DFT results

Compound & Space group & Case & Functional & Remark & Result & experiment \\
\hline
bismuth tellurochloride (BiTeCl) & #186 & Se-on-Cl substitution (Se_Cl), on 1 of 8 sublattice sites & r2SCAN+D3(BJ) & - & computed widest gap near the Fermi level 1.190 eV; computed gap between filled and empty levels 0.000 eV & BiTeCl (P63mc): band gap = 0.77 eV (an absorption edge that doping may raise slightly, at 5 K, by infrared transmission, on thin flakes) \\
cadmium bromide (CdBr2) & - & neutral Br vacancy (V_Br) in a sheet, simulation box of 36 atoms & PBEsol & doubtful: a missing or small moment may come from starting with too little spin, or none & work function 4.53 eV & - \\
TiW & P21/m & (100) surface, 5.5 Å film & MACE-MPA-0 (machine-learned potential) & - & surface energy 2.48 J/m² & - \\
antiperovskite Ca3PbO & Pm-3m & Mn substituting for Pb, 1 in 8 & PBEsol & doubtful & substitution energy 4.13 eV & - \\
chalcopyrite AgGaS2 & I-42d & neutral Ag-on-Ga antisite, 32-atom cell & RPBE & doubtful: the moment doesn't fit the electron count, so bands are partly filled on this k-mesh & net spin moment of the cell 0.542 μB; largest spin moment on one atom 0.056 μB & - \\
NaLiNb2O6 (sodium lithium niobium oxide) & #146 & neutral antisite Na on the Nb sublattice (Na_Nb) (site 2 of 2), 40-atom supercell, referenced to the pure elements & PET-OMat-S (machine-learned potential) & - & formation energy 11.47 eV & - \\
CoNiB (cobalt nickel boride) & #46 & - & PET-OMat-S (machine-learned potential) & - & shear modulus (Hill average) 104.7 GPa; Young's modulus (Hill average) 276.5 GPa; Poisson's ratio (Hill average) 0.320; longitudinal speed of sound in a polycrystal 6.956 km/s; transverse speed of sound in a polycrystal 3.576 km/s; elastic Debye temperature 580.1 K & - \\
Y2ScAlN4 (yttrium scandium aluminum nitride) & #160 & - & PBE & - & formation energy -1.49 eV per atom & - \\
Cd2ZrTiO6 (cadmium zirconium titanium oxide) & #146 & - & MACE-MPA-0 (machine-learned potential) & - & formation energy -2.44 eV per atom & - \\
Al5InAs6 (aluminum indium arsenide) & #8 & - & PBEsol & - & density 4.083 g/cm³; mean distance to the nearest neighbour 2.467 Å; lattice constant a 7.035 Å; lattice constant b 12.19 Å; lattice constant c 7.036 Å; β of the conventional cell 109.5 ° & - \\
La-Cu compound LaCu2 & #191 & - & SevenNet-0 (machine-learned potential) & - & formation energy -0.23 eV per atom & - \\
V-Al compound V2Al5 & #127 & (100)-oriented surface, 13.4 Å slab & PBEsol & - & work function 4.23 eV & - \\